{"formula": "Ge3C", "sg": "P-6m2", "case": "neutral C vacancy, 32-atom cell, Ge-rich", "xc": "LAK", "remark": "doubtful: it includes the strain energy of another functional's geometry", "defect formation enthalpy ΔHf [eV]": 2.94}
{"formula": "ordered W0.5Mo0.5N", "sg": "P63/mmc", "case": "Sb incorporated on the W sublattice (SbW), 1 out of 8", "xc": "PBEsol", "remark": "doubtful", "substitution energy [eV]": 5.40}
{"formula": "2H-WTe2", "sg": "P63/mmc", "case": "2D slab, layer number N = 1", "xc": "PBE+rVV10L", "E_vac − E_VBM [eV]": 4.73}
{"formula": "WVO4", "sg": "Cmmm", "xc": "LDA", "remark": "without LO-TO splitting", "top zone-centre optical mode [cm-1]": 746}
{"formula": "NbSiC2", "case": "thin (11-20)-oriented layer, ≈8 Å thick, Nb → W substitution at the outermost Nb sites", "xc": "PBEsol", "⟨dNN⟩ [angstrom]": 1.897, "geometric thickness (center to center of the outermost atoms) [angstrom]": 6.564, "nearest-neighbor distance between a substituted site and the rest of the film [angstrom]": 1.946}
{"formula": "PtCuAl3", "sg": "P3m1", "case": "neutral Cu-on-Pt antisite (CuPt), 30-site supercell", "xc": "PBE", "electronic density of states near the Fermi level (within about 0.4 eV) [states/eV per atom]": 0.232}
{"formula": "rock-salt BaSe(110) slab", "case": "thickness t = 6.9 Å", "xc": "PBEsol+D3", "electron affinity (EA) [eV]": 2.57, "expt.": "BaSe (cubic, Fm-3m): electron affinity = 0.95 eV (298 K)"}
{"formula": "rock-salt SnAs", "sg": "Fm-3m", "case": "neutral Sn-on-As antisite, 32-atom cell, As-rich", "xc": "SCAN", "defect formation enthalpy ΔHf [eV]": 0.46}
{"formula": "antifluorite Li2S", "case": "Zn incorporated on the Li sublattice (ZnLi), 1 out of 32", "xc": "LDA", "net magnetic moment of the simulation cell (spin only) [μ_B]": 0.991, "highest spin moment of any atom [μ_B]": 0.273}
{"formula": "hexagonal diamond Sn", "sg": "P63/mmc", "xc": "PBE", "atomic volume [Å³ per atom]": 36.7, "expt.": "Sn (I41/amd): volume = 27.05 Å³/atom (diffraction)"}
{"formula": "InGa2Al2Sb5", "sg": "R3m", "case": "(11-20) surface, 6.7 Å film", "xc": "MACE-MPA-0+D3(BJ) (machine-learned potential)", "γ_surf [J m-2]": 0.64}
{"formula": "AuCuSnBi(11-20) slab", "sg": "P3m1", "case": "thickness t = 6.7 Å", "xc": "r2SCAN", "remark": "doubtful: it includes the strain energy of another functional's geometry", "γ_surf [J m-2]": 0.66}
{"formula": "B3AlP2As2", "sg": "Cm", "case": "(010) surface, 5.1 Å film", "xc": "HSE06+D3(BJ)", "remark": "doubtful: the step to a band edge, which was taken from another method's bands, may not hold here", "calculated VBM–CBM gap [eV]": 0.00}
{"formula": "beta-GaAlO3", "xc": "HSE06", "calculated maximum gap around the Fermi energy [eV]": 4.794, "calculated ε(lowest unoccupied) − ε(highest occupied) [eV]": 4.794, "expt.": "GaAlO3 (alloy, R-3c): band gap = 6.45 eV (film, XPS energy-loss onset)"}
{"formula": "RbAlHf2SO5", "sg": "Pmmm", "xc": "LDA", "effective mass of electrons [m_0]": 0.45}
{"formula": "CoMnCTe(100) slab", "sg": "Pmn21", "case": "thickness t = 4.4 Å", "xc": "PBEsol", "⟨dNN⟩ [angstrom]": 1.987, "height difference between the highest and lowest nuclei in the film [angstrom]": 3.481, "shortest interatomic distance d_min [angstrom]": 1.783}
{"formula": "ordered W0.75Mo0.25Te2", "sg": "P-6m2", "case": "neutral vacant W site (VW) (site 2 of 2), pure-element reservoirs, 36-atom supercell", "xc": "rev-vdW-DF2", "defect formation enthalpy ΔHf [eV]": 2.82}
{"formula": "HfZrAs4", "sg": "Pmn21", "case": "neutral As vacancy (next to 2 As, 2 Hf and 3 Zr), 24-atom cell", "xc": "PBEsol", "electronic density of states near the Fermi level (within about 0.4 eV) [states/eV per atom]": 0.301}
{"formula": "Pt2SSe3", "sg": "Pm", "case": "neutral S vacancy, 24-atom cell", "xc": "PBE+D3(BJ)", "remark": "doubtful: the average over energy may be far from the value at the Fermi level itself, and can even change the other way", "electronic density of states near the Fermi level (within about 0.4 eV) [states/eV per atom]": 0.293}
{"formula": "HfSnSSe3", "sg": "P3m1", "case": "Te incorporated on the S sublattice (TeS), 1 out of 4", "xc": "PBE0@PBE", "calculated maximum gap around the Fermi energy [eV]": 1.742, "calculated ε(lowest unoccupied) − ε(highest occupied) [eV]": 1.742}
{"formula": "rock-salt CsCl(001) slab", "sg": "Fm-3m", "case": "thickness t = 3.5 Å", "xc": "rVV10", "E_vac − E_VBM [eV]": 5.71, "expt.": "CsCl (Pm-3m): ionisation energy = 7.71 eV (photoelectric threshold)"}
{"formula": "Mo2Re", "sg": "Fmmm", "xc": "PET-OMat-S (machine-learned potential)", "minimum optical phonon frequency ω_min at the Γ point (imaginary modes negative) [cm-1]": 95.73}
{"formula": "BaPbHfZrO6", "sg": "Pmmm", "xc": "PBE", "remark": "doubtful", "directionally averaged hole effective mass (harmonic mean) [m_0]": 0.568}
{"formula": "BaPbSO5", "sg": "Cm", "xc": "SevenNet-l3i5 (machine-learned potential)", "E_form [eV atom⁻¹]": -1.90}
{"formula": "CoFe", "case": "(110) film, about 10 Å thick", "xc": "PBEsol", "work function φ [eV]": 5.01}
{"formula": "Al3InP2Sb2(010) slab", "sg": "Cm", "case": "thickness t = 4.2 Å", "xc": "HSEsol", "electron affinity (EA) [eV]": 3.53}
{"formula": "MnP-type ZrTe(001) slab", "case": "thickness t = 14.1 Å", "xc": "LDA", "remark": "doubtful: it includes the strain energy of another functional's geometry", "γ_surf [J m-2]": 1.35}
{"formula": "BaSrTi2O6", "sg": "Cm", "case": "P substituting for O (site 3 of 4), 8.33% P", "xc": "PBEsol", "remark": "doubtful", "net magnetic moment of the simulation cell (spin only) [μ_B]": 0.999}
{"formula": "NaAg2", "sg": "Fd-3m", "case": "W incorporated on the Na sublattice (WNa), 1 out of 8", "xc": "PBE", "lattice constant a [angstrom]": 7.939, "⟨d⟩ from the doped site to its 16 NNs [angstrom]": 3.247, "volume change per atom [%]": -2.939}
{"formula": "SnGe2SeTe2(010) slab", "sg": "Cm", "case": "thickness t = 6.3 Å", "xc": "HSE06@PBE", "calculated minimum direct band gap [eV]": 1.065}
{"formula": "Cs3La2LuS6", "sg": "C2/m", "xc": "PET-OMat-S (machine-learned potential)", "speed of sound (shear waves, polycrystal) [km/s]": 2.161, "elastic Debye temperature θD [K]": 226.7}
{"formula": "ScSbSe2Te", "sg": "R3m", "case": "2D slab, 3 monolayers", "xc": "SevenNet-l3i5+D3(BJ) (machine-learned potential)", "energy of cleavage [J m-2]": 0.41}